Simulation summary

Compound  Space group  Case  Functional  Remark  Cell volume per atom [Å3/atom]  measured
hexagonal MoGa2  P63/mmc  -  PW91  -  17.1  -
trigonal ScCuTe2  P3m1  +1% uniaxial strain along [11-20]  PET-OMat-S+D3(BJ) (machine-learned potential)  -  25.1  -
NiCdGa4Bi4  C222  -  PET-OMat-S (machine-learned potential)  -  25.7  -
PbSrHf2O6  Fm-3m  -  PBEsol  -  13.9  -
rhombohedral ordered ZnS0.6Se0.4  R3m  +1% uniaxial strain along [1-100]  PBE  -  21.6  -
SiGe  R-3m  -  PBE  -  21.9  -
cubic Al4MgZnO8  F-43m  +2% biaxial strain in the (111) plane  SevenNet-l3i5 (machine-learned potential)  -  10.0  -
rhombohedral Ba2BiTaO6  R-3  -  r2SCAN  -  15.8  -
beta-tin monosulfide  -  -  rev-vdW-DF2  -  24.1  SnS (Pnma): volume 24.31 Å³/atom (diffraction)
In4GaP2As3  R3m  -  PBEsol  -  26.0  -
AuCu3-type YIn3  -  -  PET-OMAD-S (machine-learned potential)  -  23.8  volume 24.33 Å³/atom (diffraction)
trigonal ZnPb2SnO5  P3m1  +1.6% biaxial strain in the (0001) plane  rev-vdW-DF2  -  16.2  -
rhombohedral ZrSn3S8  R-3m  -  r²SCAN+D3(BJ)-ATM  -  23.4  -
CaAl2ZrO6  R32  -  SevenNet-0+D3(BJ) (machine-learned potential)  -  9.9  -
cubic TaAl12  Im-3  -  revTPSS  -  16.9  -
hexagonal ordered Sn0.5Ge0.5  P63/mmc  -  r2SCAN  -  24.1  -
trigonal Sn3Ge2Si  P3m1  -  PBEsol  -  28.1  -
trigonal Nb2WCN2  P3m1  -  PBE  -  10.8  -
tetragonal Mg2SnSiAs4  I-4  -1% biaxial strain in the (110) plane  PET-OMAD-S (machine-learned potential)  -  25.1  -
hexagonal boron nitride  -  -  LDA  -  8.7  volume 9.04 Å³/atom (diffraction)
In3GaP4  Amm2  -  MACE-MPA-0 (machine-learned potential)  -  25.3  -
tetragonal MnFePt6  P4/mmm  +0.5% biaxial strain in the (100) plane  PBEsol  -  14.5  -
orthorhombic WMo2Si6  C222  -  PET-OMAD-S+D3(BJ) (machine-learned potential)  -  12.8  -
tetragonal TaVC2  P4/mmm  at 5 GPa  PBEsol  -  9.9  -
tetragonal Ba8Sb4OH2  I4/mmm  -1.2% biaxial strain in the (001) plane  PBEsol  -  32.9  -
sinoite (disilicon dinitride oxide)  -  at 5 GPa  PET-MAD-S 1.6 (machine-learned potential)  -  11.4  Si2N2O (Cmc21) at ambient pressure: volume 11.70 Å³/atom (diffraction)
rhombohedral MnInGaO4  R3m  -  PBE  not the ground state  12.5  -
copper (Cu)  -  -  LDA  -  10.9  volume 11.60 Å³/atom (diffraction)
monoclinic Ga5AlN4P2  Cm  -  PBE  -  14.3  -
tetragonal SbCoS3  P4mm  -  PBEsol  -  18.6  -
orthorhombic AlBNSb  Pmm2  at 1.5 GPa  PBE+D3(BJ)  -  15.1  -
cubic ordered Al0.75In0.25Sb  Pm-3m  -  PBEsol  -  24.2  -